Computed values

r2SCAN predicts that a (110)-oriented surface of In₃ZrMg₂ (Cmmm) has a surface energy per unit area of 0.96 J m⁻². r2SCAN predicts that Ga₆Pd₄Sr (P-6m2) has a r2SCAN electron-phonon resistivity at 300 K in the lowest-resistivity direction, including any SOC correction of 12.43 μΩ cm. r2SCAN+U predicts that Li2CrF6 (P42/mnm) (remark: the magnetic order is undecided) has a magnetization M of 0.22 μ_B/atom. HSE06+D3 gives ScBiTe₃ (R3m) a calculated minimum direct band gap of 1.19 eV, a crystallographic density Dx of 7.08 g cm⁻³ and an energy above the convex hull of competing phases of 22 meV per atom. r2SCAN predicts that pentamagnesium digallide (Mg₅Ga₂) (Ibam) has a cell volume per atom of 20.1 Å³ per atom. In experiments on it, the volume is 20.68 Å³/atom (diffraction). r2SCAN predicts that Mo₂PrSi₂C (P4/mmm) has a ρph(300 K) along the most conductive axis of 50.79 μΩ cm. r2SCAN+rVV10 predicts that Rb2Sn2S3 (P21/c) (temperature: 300) has a c-axis lattice thermal conductivity at 300 K from the Boltzmann transport equation with r2SCAN of 0.35 W/mK. r2SCAN+rVV10 gives a (10-12)-oriented surface of Sr₃BO₃As (P6₃/mmc) (remark: may be polar) a surface energy per unit area of 1.46 J m⁻². r2SCAN+U predicts that copper metagermanate (CuGeO₃) (P2₁/c) has a calculated minimum direct band gap of 2.00 eV and a calculated SOC-corrected band gap of 1.92 eV. In experiments on CuGeO3 (dehydrated dioptase type, R-3), the band gap is 3.47 eV (powder, 300 K, UV-VIS reflectance). In experiments on CuGeO3 (orthorhombic chain germanate, Pmma), the band gap is 3.5 eV (optical absorption). r2SCAN predicts that NbZr₂C₃ (Pnma) has a bulk resistivity at room temperature of 32.5 μΩ cm. r2SCAN+rVV10 gives tristrontium diphosphide (Sr₃P₂) (I-42d) a shear elastic modulus of 24 GPa and an elastic modulus of 60 GPa. r2SCAN, for the best-conducting or the mean polarisation predicts that RhSc₃Si₃ (Pnma) (remark: above a zero of ε1 at 0.21 eV that is too damped to count) has an energy of the first plasmon for the polarisation of highest conductivity or averaged over polarisations of 17.29 eV.